| crystal | space group | theory | mean atomic volume [A^3/atom] | measured |
|---|---|---|---|---|
| Zr3TiN4 | Cmmm | PBE | 11.6 | - |
| m-LaNbO4 | - | r2SCAN | 13.9 | volume 13.95 Å³/atom (diffraction) |